- Zn15Ti16RuO48 (R3): HSEsol calculated energy gap including spin-orbit interaction 2.44 eV, mass density 5.41 g/cm³, E_hull (compound itself excluded from the hull) 23 meV/atom
- In1 P1 (P42/mnm): DFT (PBEsol) V/N 26.8 A^3/atom; vs measured: In1 P1 (F-43m): volume = 25.03 Å³/atom (diffraction)
- BaN2 (I4/mmm): r²SCAN+rVV10 formation energy -0.75 eV/atom; vs measured: BaN2 (C2/c): formation enthalpy = -0.593 eV/atom (298 K)
- Nb2 O3 V1 (P4/mmm): DFT (PBEsol) mass density 6.85 g/cm³, E_hull (compound itself excluded from the hull) 38 meV/atom, total density of states (TDOS) at EF 0.50 per eV per atom
- Hg3 Mg5(10-12) slab (P63/mcm): r2SCAN meta-GGA vacuum work function 3.83 eV
- Mg2ZnBeTe4 (I-4): r²SCAN+rVV10, without spin-orbit coupling, at 300 K electron density-of-states effective mass 0.43 m_0, hole density-of-states effective mass 2.10 m_0
- I14 Mn7 Pt2(10-12) slab (P-3): r²SCAN+U+rVV10 E_surf 0.20 J m⁻²
- Cs2 F4 Gd1 H2 Na1 (P-3m1): HSE06 hybrid DFT calculated direct gap Eg^dir 3.86 eV, calculated energy gap including spin-orbit interaction 3.85 eV
- RbMgAlH6 (P3m1): r²SCANh calculated band gap Eg 3.87 eV
- Cs1 Ga1 Te2 (I4/mcm): HSE06 hybrid DFT calculated band gap Eg 1.79 eV
- Rb2HfSi3O9 (P63/m): r2SCAN meta-GGA mean specific surface energy of the Wulff polyhedron 1.03 J m⁻², equilibrium morphology flatness 1, elongation of the Wulff shape 1.81, formation energy ΔEf for a 5 nm crystallite -2.958 eV/atom
- As2 P2 S7 (P21/c), Ge_As defect: r²SCAN+rVV10, against HSE06's band edges ionization energy of the deepest defect level, measured from the nearer band edge 1.46 eV, donor ionisation energy (EC − ED) 1.83 eV, dopant acceptor level above the VBM 1.46 eV
- Co1 Ga1 Mg2 (P63/mmc): r²SCAN+rVV10 incompressibility 72 GPa
- N2 Sn1 Ti3(20-23) slab (P63/mmc): r2SCAN meta-GGA E_surf 1.43 J m⁻²
- LiNbO3-type PbNiO3: HSE06 hybrid DFT formation energy -1.05 eV/atom
- ZnGaIO6 (P42nm): G₀W₀@r²SCAN calculated Eg (G0W0) 2.89 eV